Simulation summary

* Pa5Si3 (P6_3/mcm, hexagonal): r²SCAN volume 23 Å³/atom
* TiNF (Pmmn, orthorhombic): r2SCAN+rVV10 volume 11 Å³/atom
* TiSrO3 (R-3c, rhombohedral): r²SCAN electron effective mass m* 0.69 m_e [measured: TiSrO3 (Pm-3m): electron mass = 1.8 mₑ (roughly, a density-of-states mass, at light doping, below 9 K, from the electronic specific heat, on Nb-doped single crystals)]
* RbSbB2O6 (Pmn2_1, orthorhombic): r²SCAN magnetic moment per atom 0.0 μ_B/atom
* InKBr2 (Pmmn, orthorhombic): HSE calculated Eg^dir 3.22 eV
* NiBaSi3 (I4mm, tetragonal): r²SCAN theoretical density 5.03 g/cm³, E_compound − E_competing phases 108 meV per atom, atomization energy per atom 4.49 eV per atom, total DOS at the Fermi energy 0.38 per eV per atom
* Hf2CaBaO6 (P4_2mc, tetragonal): GGA-PBEsol theoretical density 7.74 g/cm³
* Li4I2Te2O6 (P2_1/c, monoclinic): r2SCAN+rVV10 theoretical density 3.97 g/cm³, E_compound − E_competing phases 21 meV per atom, atomization energy per atom 3.77 eV per atom
* K6Ba3P4 (R3m): PBEsol, quasi-harmonic to first order orientationally averaged linear TEC α at room temperature (GGA-PBEsol) 27.3 ×10⁻⁶ K⁻¹, thermodynamic Gruneisen parameter γth from PBEsol at room temperature 1.46, PBEsol thermal pressure coefficient at room temperature 1.83 MPa/K
* SnBi4Te7 (P-3m1, trigonal): rev-vdW-DF2 magnetic moment per atom 0.0 μ_B/atom
* KLiZn2As2 (P-3m1): r²SCAN calculated bandgap 0.8 eV
* Al15Cu8Li6 (P-3m1, trigonal): r²SCAN a* minus b* in the CIE L*a*b* colour space 3
* NiTaTe2 (Pmna, orthorhombic): r2SCAN+rVV10 magnetic moment per atom 0.0 μ_B/atom
* In3AgSe5 (C222, orthorhombic): r2SCAN+rVV10, averaged at 300 K ⟨mh*⟩ 1.08 m_e
* Th2SiN4 (Fddd, orthorhombic): HSE calculated bandgap 2.0 eV
* HfLi2Cl6 (R-3, rhombohedral): r2SCAN+D4 ΔEf -2.2 eV per atom